Computed values

[DFT-r2SCAN] CaGe3Te4 (space group Pm): onset of strong absorption (10 per μm) = 1.055 eV, reflectance at 589 nm = 50.96 %, refractive index at 589 nm = 4.208, extinction coefficient at 589 nm = 2.683, refractive index at 193 nm = 1.075, extinction coefficient at 193 nm = 1.927
[DFT-r2SCAN] intermetallic Ir₂NiCuAl₂ (space group P4mm), uniaxial strain ∥ [110]: -2.4%: density of states within about 0.4 eV of the Fermi level = 0.500 states/eV per atom, energy relative to the unstrained cell = 7.237 meV/atom, uniaxial stress, positive in tension = -7.362 GPa
[PET-OMat-S (machine-learned potential)] intermetallic PtSn₄ (space group Ccce), uniaxial strain ∥ [100]: +1%: energy relative to the unstrained cell = 0.526 meV/atom, uniaxial stress, positive in tension = 0.725 GPa
[DFT-PBEsol] MgHg₂Zn₃Te₆ (magnesium mercury zinc telluride) (space group Pmm2): bulk modulus = 45 GPa
[B1WC] zircon ScVO₄: calculated smallest direct gap = 4.078 eV; vs lab value: optical gap = 3.49 eV (77 K, lowest band of the luminescence excitation spectrum)
[r2SCAN+rVV10] SeOCl2 (space group P21/m), at 2 GPa: onset of strong absorption (10 per μm) = 3.494 eV, reflectance at 589 nm = 16.16 %, refractive index at 589 nm = 2.344, extinction coefficient at 589 nm = 0.000, refractive index at 193 nm = 1.199, extinction coefficient at 193 nm = 0.715
[DFT-PBEsol] TaMn₄PtC₂ (tantalum manganese platinum carbide) (space group Immm): energy of formation = -0.25 eV/atom
[vdW-DF3-opt2] Cd2SnS3 (space group C2/m), C2/m order (remark: doubtful: it includes the strain energy of another functional's geometry): energy relative to the Immm order = -10.16 meV/atom
[DFT-PBEsol] Cs₂GeCl₅Br (space group I4mm), uniaxial strain ∥ [001]: +3%: volume = 30.4 Å³/atom
[DFT (LDA)] Xe (space group Im-3m): volume = 50.4 Å³/atom
[DFT-PBEsol] FeGa₆Ge₂ (iron gallium germanide) (space group P6̄2m): calculated band gap = 0.00 eV
[vdW-DF-cx] Mg₂CdZnTe₄ (magnesium cadmium zinc telluride) (space group Cm): volume = 33.3 Å³/atom